rev-vdW-DF2 gives HfNI (P4/nmm, no. 129) a V/N of 21.6 Å^3/atom. DFT-HSE06 gives Na4CuI5 (R-3m, no. 166) a mass density of 4.138 g/cm^3, a mean NN distance of 3.141 angstrom, an a-axis lattice constant of 4.448 angstrom, a lattice parameter c of 55.50 angstrom and an average distance from the Cu site to its 6 nearest neighbors of 2.988 angstrom. DFT-HSE06 predicts that InAl5As3P3 (P3m1, no. 156) has a V/N of 22.5 Å^3/atom. DFT-r2SCAN gives GaAlBP3 (Imm2) (on the lattice of InAlBP3) an electron effective mass m* of 0.37 m0. DFT-PBEsol gives Ba2CdB2O6 (R-3m, no. 166) (in the Ba2MgB2O6 lattice) a computed energy gap of 3.69 eV. HISS predicts that Pt4GeTe5 (R-3m, no. 166) (-2.4% biaxial strain parallel to (11-20)) has an electronic density of states near the Fermi level (within about 0.2 eV) of 0.388 states/eV per atom. MVS gives YWAs3 (P2_1/m, no. 11) (-1.5% biaxial strain parallel to (001)) a 50th-percentile optical transition energy of 1.420 eV. revTPSS predicts that LaScOSe2 (P4/nmm, no. 129) has a spectral reflectance at 589 nm of 31.10 %, an optical constant n at 589 nm of 3.479, an imaginary refractive index (589 nm) of 0.371, an optical constant n at 193 nm of 2.034 and an imaginary refractive index (193 nm) of 1.653. PET-MAD-S 1.6 (machine-learned potential) gives InAlPSb (P222_1, no. 17) a min. optical phonon freq. at Γ (imag. as negative) of 47.75 cm-1. TM predicts that Ba2TcO4 (I4/mmm, no. 139) has an electronic density of states near the Fermi level (within about 0.2 eV) of 0.384 states/eV per atom. SevenNet-l3i5 (machine-learned potential) predicts that CdNi2Al (P4/mmm) has a shear modulus (VRH average) of 38.06 GPa, a VRH Young's modulus of 104.1 GPa, a C11 of 177.6 GPa, a C12 of 113.6 GPa, a C13 of 110.5 GPa and a C33 of 154.5 GPa. LAK gives C18H10Cl2O2S2 (P-1) (remark: doubtful) an electron effective mass m* of 5.26 m0. mTASK gives In6Ga2N (Fm-3m, no. 225) (in the Sc6Ga2N lattice) (remark: doubtful) an electronic density of states near the Fermi level (within about 0.2 eV) of 0.242 states/eV per atom. DFT-r2SCAN predicts that IrPd2NiSi4 (Pm, no. 6) has a formation energy per atom of -0.56 eV/atom. DFT (LDA) predicts that B2 IrAl (Pm-3m) has a V/N of 13.1 Å^3/atom. DFT-r2SCAN gives Ga3Al2As5 (I-4m2, no. 119) (+2% biaxial strain parallel to (001)) an out-of-plane strain ε_⊥ for the (001) orientation of -1.837 %. DFT-PBEsol predicts that Mn6CAs2 (P-31m, no. 162) (pressurized to 10 GPa) has a bulk modulus B_0 of 256 GPa. LAK predicts that B5P2AsSb2 (P1, no. 1) (P1 configuration, 67% heteroatomic pairs) (remark: doubtful: it includes the strain energy of another functional's geometry) has a relative energy E_rel (reference: C2 ordering) of 0.758 meV atom⁻¹. rev-vdW-DF2 predicts that MoS3 (Pnma, no. 62) has a V/N of 23.9 Å^3/atom. DFT-PBEsol predicts that MnCo3Ni2 (Amm2) has a magnetic moment of 0.68 μ_B/atom. DFT-PBEsol predicts that L10 RhMn (P4/mmm, no. 123) (in the PtMn lattice) has a mean NN distance of 2.679 angstrom and an average distance from the Rh site to its 12 nearest neighbors of 2.700 angstrom. DFT-r2SCAN gives Ag2FeSnS4 (Fmm2) (+2% biaxial strain in the (001) plane, other dimensions held) a largest single-site spin moment (m_max) of 3.344 Bohr magnetons. LDA+U gives FeGe2F6 (P-1, no. 2) a largest single-site spin moment (m_max) of 3.637 Bohr magnetons. DFT-HSE06 predicts that Y2GaAlN4 (C2/m) (+1% uniaxial strain along [010], other dimensions held) has a computed energy gap of 2.21 eV. PET-MAD-S 1.6+D3(BJ) (machine-learned potential) predicts that Sr2MgBr6 (C2/m, no. 12) has a bulk modulus B_0 of 26 GPa. SevenNet-0 (machine-learned potential) predicts that CoRhPtNi (Pmmm, no. 47) has a shear modulus (VRH average) of 83.71 GPa, a VRH Young's modulus of 225.2 GPa, a Poisson's ratio (Voigt–Reuss–Hill average) of 0.345, a longitudinal sound velocity v_l (polycrystalline) of 5.171 km s⁻¹, a v_t (polycrystal) of 2.514 km s⁻¹ and an elastic Debye temperature θ_D of 357.4 K. BEEF-vdW predicts that La2Mn3ZnSn4 (P-4m2, no. 115) (remark: not the ground state) has a magnetic moment of 1.03 μ_B/atom. DFT-HSE06 predicts that MgCd3Se4 (P2_1/m, no. 11) has a computed energy gap of 0.71 eV. BEEF-vdW gives Y7LuC3N (R3m, no. 160) (pressurized to 3 GPa) an electronic density of states near the Fermi level (within about 0.4 eV) of 0.761 states/eV per atom. DFT-HSE06 predicts that Pb2SeS (P4/mmm, no. 123) ([001], [110] shear strain component = +4.5%) has a computed energy gap of 0.55 eV. In experiments on unstrained PbS0.5Se0.5 (alloy, Fm-3m), the band gap is 0.33 eV (300 K). DFT (LDA) predicts that C2N2Te3 (Pnma, no. 62) has an electron effective mass m* of 0.55 m0. B1WC predicts that CsRbPdH4 (I-4m2, no. 119) has a computed minimum direct band gap of 3.882 eV.